DFT results

Crystal & Space group & System & experiment & Method & Remark & Result \\
\hline
AgPd12Ca3 & Pmmm & - & - & r2SCAN & - & V/N 16.6 A^3/atom \\
AlGaNa2O4 & Pc & - & - & r2SCAN+rVV10 & - & compression modulus 87 GPa \\
IrMoSi & Pnma & - & - & r2SCAN & - & D_calc 12.35 g/cm3; energy above the lowest-energy combination of other phases -35 meV per atom; cohesive energy per atom 6.37 eV/atom; DOS at EF 0.27 per eV per atom \\
Bi3LiO5 & I23 & - & - & PBEsol & - & total magnetic moment per atom 0.00 μB/atom \\
SrBa2Ge2Si2Se & Ima2 & - & - & HSE06 & - & computed Eg 1.04 eV \\
Au3LuO6 & P-3m1 & - & - & r2SCAN & - & ε∞ (r2SCAN) 5.81 \\
Tl7ReP8O16F16 & C2/m & (110) surface & - & r2SCAN+rVV10 & perhaps lowered by a distortion & surface formation energy 0.23 J/m^2 \\
NbZnLaSrO6 & P2_1 & (10-1)-oriented surface & - & r2SCAN & - & surface formation energy 1.19 J/m^2 \\
Ta2C (tantalum hemicarbide) & Pbcn & (102)-oriented surface & - & r2SCAN & - & surface formation energy 3.17 J/m^2 \\
CaGa4O7 & C2/c & - & - & a search for surface states (r2SCAN) & may differ on a face or cut of like energy & computed extent of unoccupied surface states into the band gap 0.00 eV; computed energy by which filled surface states extend into the bandgap 0.46 eV; computed total in-gap energy width of surface states 0.46 eV \\
MnGe16MoSi6O48 & P1 & (100)-oriented surface & - & r2SCAN & - & surface formation energy 1.16 J/m^2 \\
Al7Cu16LaCa5 & I4mm & - & - & r2SCAN & - & total magnetic moment per atom 0.00 μB/atom \\
MgTe (magnesium telluride) & Pnma & - & MgTe (F-43m): band gap = 3.5 eV (quoted in the Experimental column of Table 1); MgTe (phase not stated): band gap = 3.49 eV & HSE06 & - & computed minimum direct energy gap 2.93 eV; bandgap calculated with spin–orbit coupling (SOC) 2.75 eV \\
AgGePH3I3 & Cc & - & - & HSE06 & - & formation energy per atom -0.25 eV/atom \\
Rh2As & Fm-3m & (331)-oriented surface & - & r2SCAN & - & electron work function 4.68 eV \\
CdIn2O4 (cadmium indate) & Pnma & - & CdIn2O4 (spinel, Fd-3m): density = 6.92 g/cm³ (powder) & LDA & - & D_calc 7.96 g/cm3; energy above the lowest-energy combination of other phases 65 meV per atom \\
Cd5Ga6O14 & Cmc21 & - & - & HSE06 & - & computed Eg 2.77 eV \\
GaAl3Te6 & P21 & - & - & r2SCAN+rVV10 & - & D_calc 4.59 g/cm3; energy above the lowest-energy combination of other phases 7 meV per atom; cohesive energy per atom 3.41 eV/atom \\
ZnPtIr2Ti2 & C2/m & - & - & PBEsol & - & D_calc 14.26 g/cm3; energy above the lowest-energy combination of other phases 15 meV per atom; DOS at EF 0.35 per eV per atom \\
Sr8CuIn14SbSe16S16 & Pm & - & - & HSEsol & - & V/N 26.6 A^3/atom \\
SnHfSrBaO6 & F-43m & - & - & an estimate of Eu²⁺'s light (r2SCAN+U ΔSCF and a learned potential's force constants) & - & predicted Stokes shift ΔS for Eu²⁺ 0.08 eV; estimated FWHM of the Eu²⁺ emission band at room temperature 116 meV \\
PdSe (palladium(II) selenide) & P4_2/mmc & (110)-oriented surface, slab: large & - & r2SCAN & - & adsorption energy E_ads of H at the r2SCAN level 0.12 eV; energy of adsorption of CO (r²SCAN meta-GGA) -0.96 eV; E_ads(H) − E_ads(CO) (r²SCAN) 1.08 eV \\
PdSc2Sb2 & R3m & - & - & r2SCAN+rVV10 & - & G-modulus 40 GPa; Young's modulus 104 GPa \\
Nb4LiO8 & P-1 & - & - & r2SCAN & the magnetic order is undecided & total magnetic moment per atom 0.07 μB/atom \\
Ca2V3O8 & C2/m & - & - & HSE06 & - & computed minimum direct energy gap 2.72 eV; D_calc 3.85 g/cm3; energy above the lowest-energy combination of other phases 31 meV per atom \\
ZnP2 (zinc diphosphide) & Pna2_1 & - & ZnP2 (phase not stated): formation enthalpy = -101.7 kJ/mol (298 K) & r2SCAN+rVV10 & - & formation energy per atom -0.31 eV/atom \\
BaZn3O4 & P21/m & - & - & r2SCAN+rVV10 & - & computed Eg 2.02 eV \\
InY3S & Pnma & - & - & r2SCAN+rVV10 & - & compression modulus 68 GPa \\
La2Tm3Ru2 & C2/c & - & - & PBEsol & - & V/N 25.4 A^3/atom \\
BeKP & P6_3/mmc & - & - & r2SCAN & - & total magnetic moment per atom 0.00 μB/atom \\
Au9Ag2Cu22Pd3 & C2/m & - & - & r2SCAN & - & compression modulus 155 GPa \\
AgBa6S5 & C2/m & (10-1)-oriented surface & - & r2SCAN+rVV10 & - & surface formation energy 0.46 J/m^2 \\